Within DFT (PBEsol), Pb4C3Ge [Amm2] (+1% uniaxial strain along [001]) is found to have a V/N of 21.6 Å³ per atom.

pyrochlore yttrium hafnate (ε$_{biax}$ = -2% in the (001) plane) was studied in MACE-MPA-0+D3(BJ) (machine-learned potential), where its V/N equals 12.7 Å³ per atom.

Pb2CGe [Cm] was studied in DFT (PBEsol), where its V/N equals 23.7 Å³ per atom.

willemite-II silicon nitride (-1.5% uniaxial deformation along [111]) was studied in PET-OMat-S+D3(BJ) (machine-learned potential), where its V/N equals 9.5 Å³ per atom. In experiments on unstrained Si3N4 (P63/m), the volume is 10.39 Å³/atom (150 K, diffraction).

Ga$_4$As$_3$Bi [Pmm2] (ε$_{biax}$ = -0.75% in the (001) plane) was studied in GFN1-xTB (tight binding), where its V/N equals 27.0 Å³ per atom.

Within DFT (PBEsol), GeSi$_2$ [Imm2] is found to have a V/N of 21.0 Å³ per atom.

Within PET-OMAD-S (machine-learned potential), YGaPb [P-62m] is found to have a V/N of 24.1 Å³ per atom.

Within DFT (r2SCAN), Na$_3$BiSe$_3$ [P2$_1$3] (2 GPa) is found to have a V/N of 23.8 Å³ per atom.

PtNi$_3$GeSi$_3$ [Pm] was studied in SevenNet-l3i5 (machine-learned potential), where its V/N equals 13.3 Å³ per atom.

Fe$_2$Co [R32] (ε$_{biax}$ = -0.75% in the (0001) plane) was studied in MEAM (force field), where its V/N equals 11.4 Å³ per atom.

Within DFT (r2SCAN), PtNiSi$_2$ [Pmn2$_1$] is found to have a V/N of 13.6 Å³ per atom.

AlBNAs [Pmm2] was studied in PET-OMat-S (machine-learned potential), where its V/N equals 12.5 Å³ per atom.